CdW2O2S5 (space group C2) by hybrid DFT (HSE06) → calculated electronic band gap 2.25 eV
DyIrSi3 (space group I4mm, no. 107), (101)-oriented surface by DFT (r2SCAN) → surface formation energy 1.39 J m⁻²
CaBe2N2 (space group I4/mcm, no. 140) by hybrid DFT (HSE06) → calculated electronic band gap 3.68 eV
AgGeSb2Te5 (space group P3m1, no. 156) by r2SCAN+D4 → layer exfoliation energy 28.9 meV Å⁻², exfoliation energy without dispersion correction 14.4 meV Å⁻²
threefold F beside Ti and La in polar HfO2 at Δμ(O) = −2 eV by our DFT code (r2SCAN, Freysoldt) (remark: Fermi level 2 eV below the conduction edge) → E_form 0.732 eV
KNiAs (space group Pnma, no. 62), (001)-oriented surface by DFT (r2SCAN) → WF 2.61 eV
GaP:Mg ([Mg] = 10^16.9 cm⁻³, growth temperature 800 °C, anion share 0.5) by HSE (33% exact exchange) with charged-cell correction → acceptor binding energy 0.0392 eV
ZrFe2Ge2 (space group I4/mmm) by DFT (r2SCAN) → E_form -0.35 eV per atom
KZnSb (space group P6_3/mmc, no. 194), (0001)-oriented surface by r2SCAN+rVV10 → surface formation energy 0.48 J m⁻²
Sr2PCl (space group Fd-3m, no. 227) by hybrid DFT (HSE06) → calculated Eg^dir 2.10 eV
Ba2Sc2Cu7 (space group P-3m1, no. 164), (0001)-oriented surface by DFT (r2SCAN) → surface formation energy 0.18 J m⁻²
cotunnite-type PbBr2 (space group Pnma), interstitial H by the study of a defect (r2SCAN+rVV10, against HSE06's band edges) → defect formation energy at mid-gap under the most favorable growth conditions 1.65 eV
GaP:C ([C] = 8×10¹⁶ cm⁻³, ε = +0.5%) by VASP (PBEsol) → E_bind 44.8 meV, RMS radius 2.52 nm, freeze-out temperature 158 K
Y2GeI2 (space group P3m1, no. 156) by r2SCAN+rVV10 → mean atomic volume 32.5 A^3/atom
spinel Y2ZnS4, H_i defect by r2SCAN, against HSE06's band edges → min(ET − EV, EC − ET) for the deepest defect level 0.09 eV, donor ionization energy 0.09 eV, interstitial hydrogen acceptor energy EA − EV 1.56 eV
Pd3Au (Strukturbericht L1_2) at 1 on the Au-richness scale by DFT-PBE → work function (mean) 5.22 eV, spread of work function values 12 meV, mean surface stress ⟨f⟩ 0.656 N/m
triclinic Sr2V2O7 by hybrid DFT (HSE06) → calculated Eg^dir 5.09 eV; vs observed: band gap 2.97 eV (powder, UV-visible absorption edge)
YInF6 (space group Amm2, no. 38) by r2SCAN+rVV10 → E_form -3.64 eV per atom
rocksalt ThSe by DFT-PBE → mean atomic volume 26.2 A^3/atom; vs observed: volume 25.35 Å³/atom (diffraction)
TlAlSi2As4 (space group Ima2) by HSE06+D3 → E_form -0.01 eV per atom
ThRhAs (space group Pnma) by DFT (r2SCAN) → mean atomic volume 20.9 A^3/atom
YCuOSe (space group P4/nmm, no. 129), (001)-oriented surface by r2SCAN+rVV10 (remark: may be polar) → surface formation energy 1.82 J m⁻²
Th2Ni3 (space group Cmcm) by DFT-PBE → mass density 10.74 g cm⁻³, energy relative to the most stable decomposition products 11 meV per atom, cohesive energy (E_coh) 5.82 eV per atom, Fermi-level density of states 0.88 per eV per atom
SmBe2Si2 (space group I4/mmm, no. 139) by DFT (r2SCAN) (remark: 4f moments left out) → net magnetization 0.00 μB per atom